Benchmark for Sr3B6O11(OH)2 (P-1)

Volume
- experiment: 10.44 Å³/atom (298 K, diffraction)
- calculated, r2SCAN meta-GGA: 10.43 Å³/atom